With PET-OMat-S (machine-learned potential), we obtain for the cobalt nickel boride CoNi2B3 [C2/m] (remark: without LO-TO splitting) a top zone-centre optical mode of 754 1/cm.
Calculations on Sn2GeSiO8 [Pm] (-0.75% (001) biaxial strain) with SevenNet-0+D3(BJ) (machine-learned potential) yield an average volume per atom of 10 Å3/atom.
With r2SCAN, we obtain for the calcium silver oxide CaAg2O2 [I4_1/amd] an average volume per atom of 15 Å3/atom.
Calculations on 10H-ZnS with PBE yield a reciprocal of the direction-averaged inverse hole effective mass of 0.397 m_e. In the lab, ZnS (phase not stated) shows a hole mass of 0.58 m_e.
Calculations on K2PO3F [Pnma] with LAK yield a calculated minimum direct band gap of 5.141 eV.
Calculations on the Li-Ca-Sn compound LiCaSn2 [F-43m] with PBE yield an average volume per atom of 27 Å3/atom.
With r²SCAN+D4, we obtain for the strontium indium silicide SrIn2Si2 [I4/mmm] a near-Fermi-level density of states (DOS, window half-width ≈ 0.2 eV) of 0.384 states/eV per atom.
Calculations on TaZrCN [P4/mmm] (under uniaxial strain of -0.8% in the [001] direction) with LDA yield a near-Fermi-level density of states (DOS, window half-width ≈ 0.2 eV) of 0.327 states/eV per atom and a mean Fermi velocity ⟨v_F⟩ of 8.764 10⁵ m/s.
With GW (G0W0 from LDA), we obtain for zinc-blende SiC (+3% [001]/[110] shear strain) a calculated minimum direct band gap of 5.470 eV. Experimentally, unstrained SiC (3C, F-43m) has a smallest direct gap of 6.0 eV (298 K).
Calculations on ordered Ge1.5Si1.5N4 [C2] (+2.4% biaxial strain in (010), no Poisson relaxation) with SevenNet-l3i5 (machine-learned potential) yield an elastic strain energy of 17.34 meV per atom and a mean in-plane stress σ_∥ (positive = tensile) of 10.47 GPa.
With MACE-MPA-0 (machine-learned potential), we obtain for the hafnium zirconium titanium oxide HfZr2TiO8 [I-42m] (remark: without LO-TO splitting) a top zone-centre optical mode of 720 1/cm.
With PBEsol, we obtain for Ge2N2O [Cmc2_1] (-0.8% (001) biaxial strain) a lattice parameter a of 9.265 Å, a b-axis lattice constant of 5.738 Å, a unit cell dimension c of 5.134 Å, a mass density of 4.607 g/cm^3 and a perpendicular strain ε_⊥ along the (001) normal of 0.144 %. As measured, Ge2N2O (Cmc21) has a = 9.312, b = 5.755, c = 5.105 Å (time-of-flight neutron diffraction, on the paper's own axes).
With PBE, we obtain for a nanosheet of hafnium zirconium tin sulfide HfZrSn4S12 a reciprocal of the direction-averaged inverse hole effective mass of 0.390 m_e.
Calculations on ordered Ge0.25Si0.75O2 [C2/m] with PBEsol yield a lowest zone-centre optic mode frequency (negative when imaginary) of 199.7 1/cm.
Calculations on the cesium magnesium bromide CsMgBr3 [P6_3/mmc] (lattice fixed to that of CsCdBr3) with LDA yield a calculated E_g of 3.8 eV.
With PBEsol, we obtain for In4PSb3 [Pmm2] an E_f of -0.1 eV per atom.
Calculations on SrMgGe [F-43m] with PBEsol (remark: doubtful) yield an ε(0) of 19.
Calculations on the scandium indium aluminum nitride ScInAlN3 [P3m1] with MACE-MPA-0+D3(BJ) (machine-learned potential) (remark: without LO-TO splitting) yield a top zone-centre optical mode of 634 1/cm.
With r2SCAN, we obtain for CuPbPF [P4/mmm] a single-crystal elastic constant C13 of 34.45 GPa, a single-crystal elastic constant C33 of 319.1 GPa, a single-crystal elastic constant C44 of 19.20 GPa, a Poisson's ratio (Voigt–Reuss–Hill average) of 0.294, a longitudinal acoustic velocity (polycrystalline average) of 3.943 km s⁻¹ and a polycrystalline transverse sound velocity of 2.131 km s⁻¹.
Calculations on Li8PbO6 [R-3] (at 2.5 GPa) with LAK (remark: doubtful) yield a reciprocal of the direction-averaged inverse hole effective mass of 1.646 m_e.
Calculations on tetragonal SrTiO3 [I4/mcm] (-3% biaxial strain in the (001) plane) with GLLB-SC (remark: doubtful) yield a reciprocal of the direction-averaged inverse hole effective mass of 4.458 m_e.
With PBE+SOC, we obtain for a nanosheet of InSbSTe2 (remark: doubtful) an IP of 5.6 eV.
Calculations on the magnesium cadmium tin oxide MgCdSn2O6 [R3] (-2% (0001) biaxial strain) with PBE yield a conduction-band effective mass of 0.23 m_e.
Calculations on Al4PAs3 [I-42m] with MACE-MPA-0 (machine-learned potential) yield a Voigt–Reuss–Hill shear modulus of 38.51 GPa, a VRH-averaged elastic modulus E of 100.9 GPa, a single-crystal elastic constant C11 of 121.7 GPa, a single-crystal elastic constant C12 of 71.68 GPa, a single-crystal elastic constant C13 of 72.21 GPa and a single-crystal elastic constant C33 of 121.8 GPa.